First-principles data

At the DFT-PBE level, orthorhombic TiSnPb₂O₆ (Pmm2, no. 25) shows a V/N of 13.8 Å3/atom.
At the DFT-PBEsol level, monoclinic Mg₃S₂Se (Cm, no. 8) shows a V/N of 23.7 Å3/atom.
At the DFT (LDA) level, rhombohedral Ga₂B₂N₃As (R3m, no. 160) (at 1 GPa) shows a V/N of 10.3 Å3/atom.
At the DFT-PBEsol level, a sheet of HfZrTi2Se8 shows a unit-cell parameter a of 3.602 Å, a b of 12.48 Å, an average nearest-neighbor distance of 2.573 Å and a thickness excluding van der Waals radii of 3.187 Å.
According to PBE0@PBE, a sheet of MoO2 has a calculated min. direct gap of 3.235 eV.
At the DFT-PBE level, orthorhombic Ti₃ZrSi₄ (Pmm2, no. 25) shows a formation energy from the elements of -0.51 eV/atom.
According to BLYP, trigonal NbVN₂ (P3m1, no. 156) (at 10 GPa) has a N(E) within ~0.4 eV of E_F of 0.629 states/eV per atom.
According to r²SCAN+D3(BJ), a freestanding sheet of GaSe has an E_vac − E_VBM of 6.09 eV.
According to rigid-ion Morse (force field), SrZrO3 (Pm-3m) (at 20 GPa) (remark: without LO-TO splitting) has a top zone-centre optical mode of 1062 cm-1.
At the PW91 level, cubic Li (Im3̄m, no. 229) (started as I-43d) shows a V/N of 20.5 Å3/atom. In the lab, it shows a volume of 21.05 Å³/atom (20 K, diffraction).
At the DFT-PBE level, trigonal AlTi₂La₃O₉ (P3̄m1, no. 164) (+4.5% shear strain between [0001] and [11-20]) shows a N(E) within ~0.4 eV of E_F of 0.380 states/eV per atom, a spin polarization around the Fermi energy of 10.72 %, a maximum spin magnetic moment on a single atom of 0.273 μ_B, an energy difference ΔE with respect to the unstrained lattice of 5.784 meV/atom and a shearing stress of 3.519 GPa.
At the DFT-PBEsol level, AgInW2O8 (P2) (remark: doubtful) shows a direction-averaged hole mass m_h (harmonic mean) of 2.199 m_0.
At the rSCAN level, a freestanding sheet of ScTeCl (on the lattice of GaTeCl) shows a calculated min. direct gap of 2.345 eV.
At the DFT-PBE level, cubic InPdLi₂ (F4̄3m, no. 216) (remark: without LO-TO splitting) shows a top zone-centre optical mode of 362 cm-1.
According to PET-OMat-S (machine-learned potential), tetragonal GaSc₂N₃ (I4/mmm, no. 139) has a V/N of 11.1 Å3/atom.
At the rev-vdW-DF2 level, GeTiO3 (R-3) (-2% biaxial strain in the (0001) plane) shows a direction-averaged hole mass m_h (harmonic mean) of 0.587 m_0, an energy difference ΔE with respect to the unstrained lattice of 9.324 meV/atom and an avg. in-plane stress (+ = tension) of -5.145 GPa.